Computed values

- alpha-Sn: DFT (PBE) a-axis length 6.654 Å, density 5.352 g/cm³, mean nearest-neighbour distance 2.881 Å, shortest interatomic distance involving Sn 2.881 Å [measured: a = 6.46 Å (gray tin, diamond, 298 K), density 5.75 g/cm³ (grey tin, 293 K)]
- zinc-blende GaAs (space group F-43m, cubic): DFT (r2SCAN) a-axis length 5.667 Å, density 5.280 g/cm³, mean nearest-neighbour distance 2.454 Å, shortest Ga–neighbor distance in the first coordination shell 2.454 Å, maximum distance from Ga to its first-shell neighbors 2.454 Å [measured: a = 5.653 Å (cubic zinc blende, XRD peak at bulk reference position), density 5.31 g/cm³ (cubic, 298 K)]
- hexagonal Cu3Ge (space group P-6m2, hexagonal), -1.5% biaxial strain parallel to (0001): DFT (PBEsol) a-axis length 2.650 Å, c-axis length 8.296 Å, density 8.662 g/cm³, mean nearest-neighbour distance 2.550 Å, shortest Cu–neighbor distance in the first coordination shell 2.522 Å, maximum distance from Cu to its first-shell neighbors 2.650 Å
- TiNiGe (space group Pnma), +2.4% biaxial strain in the (010) plane: DFT (PBEsol) a-axis length 6.327 Å, cell length b 3.621 Å, c-axis length 7.244 Å, density 7.172 g/cm³, mean nearest-neighbour distance 2.434 Å, shortest Ni–neighbor distance in the first coordination shell 2.350 Å [measured: TiNiGe (Pnma): a = 6.244, b = 3.747, c = 7.147 Å (powder, experimental cell quoted from ICSD 53862, on the paper's own axes); unstrained TiNiGe (NiTiSi type, Pnma): density 7.11 g/cm³ (293 K, X-ray density, X-ray diffraction)]
- hexagonal SiO2 (space group P6522, hexagonal), uniaxial strain ∥ [0001]: +0.75%: DFT (PBEsol) a-axis length 7.314 Å, c-axis length 7.101 Å, density 1.820 g/cm³, mean nearest-neighbour distance 1.612 Å, shortest O–neighbor distance in the first coordination shell 1.612 Å, maximum distance from O to its first-shell neighbors 1.613 Å [measured: unstrained SiO2 (phase not stated): density 2.65 g/cm³ (crystalline)]
- tetragonal Pt6CoMn (space group P4/mmm, tetragonal): DFT (r2SCAN) a-axis length 3.886 Å, c-axis length 7.828 Å, density 18.04 g/cm³, mean nearest-neighbour distance 2.740 Å
- orthorhombic Ti2NbZrSi4 (space group Pmmm, orthorhombic), P = 2.5 GPa: DFT (r2SCAN) a-axis length 3.646 Å, cell length b 4.472 Å, c-axis length 7.569 Å, density 5.277 g/cm³, mean nearest-neighbour distance 2.597 Å, mean distance between the zirconium site and the 12 closest atoms 2.854 Å
- NaNiSe2 (space group C2/c): DFT (PBEsol) a-axis length 6.872 Å, cell length b 9.867 Å, c-axis length 5.289 Å, density 4.815 g/cm³, mean nearest-neighbour distance 2.476 Å, β (conventional cell) 112.8 deg
- BeZn3Te4 (space group Cm), +3% uniaxial strain along [001]: DFT (PBE) a-axis length 14.87 Å, cell length b 8.482 Å, c-axis length 7.629 Å, density 5.285 g/cm³, mean nearest-neighbour distance 2.569 Å, shortest Zn–neighbor distance in the first coordination shell 2.657 Å
- monoclinic GaCsTe2 (space group C2/c, monoclinic), -3% biaxial strain parallel to (010): DFT (PBEsol) a-axis length 11.48 Å, cell length b 12.19 Å, c-axis length 17.32 Å, density 5.091 g/cm³, mean nearest-neighbour distance 2.885 Å, shortest Ga–neighbor distance in the first coordination shell 2.597 Å
- monoclinic ordered SnS0.5Te0.5 (space group Pm, monoclinic), -1.5% biaxial strain parallel to (010): DFT (PBEsol) a-axis length 4.375 Å, cell length b 4.271 Å, c-axis length 6.112 Å, density 5.803 g/cm³, mean nearest-neighbour distance 2.763 Å, shortest S–neighbor distance in the first coordination shell 2.630 Å
- FeSeO3F (space group P21/c): PBE+U a-axis length 5.076 Å, cell length b 5.302 Å, c-axis length 12.48 Å, β (conventional cell) 105.9 deg [measured: a = 4.956 Å (single crystal, 293 K, single-crystal diffraction, on the paper's own axes)]
- rhombohedral RhNiBa3O6 (space group R-3c, rhombohedral): PBE+U a-axis length 10.16 Å, c-axis length 11.39 Å
- orthorhombic PdFe7B4 (space group Amm2, orthorhombic), P = 2.5 GPa: DFT (PBE) a-axis length 4.305 Å, cell length b 7.196 Å, c-axis length 7.244 Å, density 8.000 g/cm³, mean nearest-neighbour distance 2.098 Å, mean distance between the palladium site and the 15 closest atoms 2.558 Å
- orthorhombic Ti4CN3 (space group Cmmm, orthorhombic), uniaxial strain ∥ [001]: +2.4%: DFT (PBE) a-axis length 6.003 Å, cell length b 8.511 Å, c-axis length 3.089 Å, density 5.166 g/cm³, mean nearest-neighbour distance 2.124 Å, shortest N–neighbor distance in the first coordination shell 2.128 Å
- α-Si3N4 (space group P31c, trigonal), -1% biaxial strain parallel to (11-20): DFT (PBEsol) a-axis length 7.729 Å, c-axis length 5.578 Å, density 3.202 g/cm³, mean nearest-neighbour distance 1.724 Å, shortest Si–neighbor distance in the first coordination shell 1.715 Å, maximum distance from Si to its first-shell neighbors 1.747 Å [measured: unstrained Si3N4 (α, P31c): a = 7.759, c = 5.613 Å, density 3.2 g/cm³ (300 K)]
- cubic LiNaO (space group F-43m, cubic): DFT (PBE) a-axis length 5.221 Å, density 2.143 g/cm³, mean nearest-neighbour distance 2.261 Å, shortest interatomic distance involving Li 2.261 Å
- HfSnSe2S2, sheet: DFT (PBE) a-axis length 3.718 Å, cell length b 6.608 Å, mean nearest-neighbour distance 2.586 Å, thickness excluding van der Waals radii 3.087 Å, shortest Hf–neighbor distance in the first coordination shell 2.498 Å, maximum distance from Hf to its first-shell neighbors 2.775 Å
- orthorhombic NbTa2VO8 (space group Cmmm, orthorhombic), -3% biaxial strain parallel to (010): DFT (PBEsol) a-axis length 6.530 Å, cell length b 6.895 Å, c-axis length 5.777 Å, density 8.092 g/cm³, mean nearest-neighbour distance 1.969 Å, shortest Ta–neighbor distance in the first coordination shell 1.945 Å
- Ti2CGe MAX phase (space group P63/mmc), -1.5% uniaxial strain along [0001]: DFT (PBEsol) a-axis length 3.067 Å, c-axis length 12.70 Å, density 5.790 g/cm³, mean nearest-neighbour distance 2.254 Å, shortest Ti–neighbor distance in the first coordination shell 2.106 Å, maximum distance from Ti to its first-shell neighbors 2.106 Å [measured: unstrained Ti2CGe (H-phase, hexagonal, P63/mmc): density 5.64 g/cm³ (X-ray); unstrained Ti2CGe (P63/mmc): a = 3.078 Å (powder)]
- orthorhombic ordered RbGe0.5Sn0.5I0.5Br2.5 (space group Pmmm, orthorhombic): DFT (PBEsol) a-axis length 5.601 Å, cell length b 5.769 Å, c-axis length 11.18 Å, density 4.085 g/cm³, mean nearest-neighbour distance 3.021 Å
- hexagonal MoNbS4 (space group P-6m2, hexagonal), uniaxial strain ∥ [1-100]: -0.5%: PBE+D3(BJ) a-axis length 3.211 Å, c-axis length 11.96 Å, density 4.912 g/cm³, mean nearest-neighbour distance 2.427 Å, shortest S–neighbor distance in the first coordination shell 2.409 Å, maximum distance from S to its first-shell neighbors 2.449 Å
- hexagonal Ag2O (space group P-3m1, trigonal), +1.5% biaxial strain parallel to (0001): DFT (r2SCAN) a-axis length 3.226 Å, c-axis length 4.793 Å, density 8.910 g/cm³, mean nearest-neighbour distance 2.318 Å, shortest Ag–neighbor distance in the first coordination shell 2.318 Å, maximum distance from Ag to its first-shell neighbors 2.318 Å [measured: Ag2O (CdI2 type (C6), P-3m1): a = 3.072, c = 4.941 Å (high-pressure phase); unstrained Ag2O (Pn-3m): density 7.14 g/cm³ (298 K)]
- Ta2Nb2Mo2C3 (space group C2/m), +3% biaxial strain in the (001) plane: DFT (PBEsol) a-axis length 11.39 Å, cell length b 3.174 Å, c-axis length 7.051 Å, density 10.37 g/cm³, mean nearest-neighbour distance 2.135 Å, shortest Mo–neighbor distance in the first coordination shell 2.124 Å
- LaBO3 (space group Pnma): DFT (PBEsol) a-axis length 5.802 Å, cell length b 5.084 Å, c-axis length 8.213 Å, density 5.420 g/cm³, mean nearest-neighbour distance 1.585 Å, shortest B–neighbor distance in the first coordination shell 1.373 Å [measured: a = 5.874, b = 5.109, c = 8.258 Å (296 K, diffraction, on the paper's own axes); LaBO3 (high-temperature monoclinic, P21/m): density 5.06 g/cm³ (directly measured density)]
- cubic Ta3HfC4 (space group Pm-3m, cubic), +1% biaxial strain parallel to (111): DFT (PBE) a-axis length 4.533 Å, density 13.72 g/cm³, mean nearest-neighbour distance 2.267 Å, shortest Hf–neighbor distance in the first coordination shell 2.267 Å, maximum distance from Hf to its first-shell neighbors 2.267 Å, (111) out-of-plane strain -0.681 %
- rhombohedral ordered LiCa2Zn0.5Cd0.5 (space group R-3m, rhombohedral), +3% biaxial strain parallel to (0001): DFT (PBEsol) a-axis length 5.491 Å, c-axis length 25.73 Å, density 2.609 g/cm³, mean nearest-neighbour distance 3.200 Å, shortest Ca–neighbor distance in the first coordination shell 3.140 Å, maximum distance from Ca to its first-shell neighbors 3.819 Å
- monoclinic SnSi5C6 (space group Cm, monoclinic), +1.2% biaxial strain parallel to (001): DFT (PBEsol) a-axis length 16.64 Å, cell length b 3.196 Å, c-axis length 5.456 Å, density 4.035 g/cm³, mean nearest-neighbour distance 1.906 Å, shortest Si–neighbor distance in the first coordination shell 1.836 Å
- MnP-type PtSi, +1.2% biaxial strain parallel to (001): DFT (PBE) a-axis length 5.731 Å, cell length b 3.678 Å, c-axis length 5.930 Å, density 11.86 g/cm³, mean nearest-neighbour distance 2.446 Å, shortest Si–neighbor distance in the first coordination shell 2.446 Å [measured: PtSi (Pnma): a = 5.577 Å (diffraction, on the paper's own axes); unstrained PtSi (MnP type, Pnma): density 12.394 g/cm³ (X-ray density)]
- trigonal Zn3BeS4 (space group P3m1, trigonal), +2% biaxial strain parallel to (11-20): DFT (r2SCAN) a-axis length 3.756 Å, c-axis length 12.50 Å, density 3.688 g/cm³, mean nearest-neighbour distance 2.263 Å, shortest Be–neighbor distance in the first coordination shell 2.129 Å, maximum distance from Be to its first-shell neighbors 2.290 Å
- monoclinic SnTiS4 (space group Cm, monoclinic), -2% biaxial strain parallel to (100): r2SCAN+D3(BJ) a-axis length 24.39 Å, cell length b 3.460 Å, c-axis length 6.104 Å, density 3.924 g/cm³, mean nearest-neighbour distance 2.451 Å, shortest S–neighbor distance in the first coordination shell 2.416 Å
- orthorhombic SnNi2CaO6 (space group Amm2, orthorhombic): PBE+U a-axis length 3.843 Å, cell length b 7.716 Å, c-axis length 7.465 Å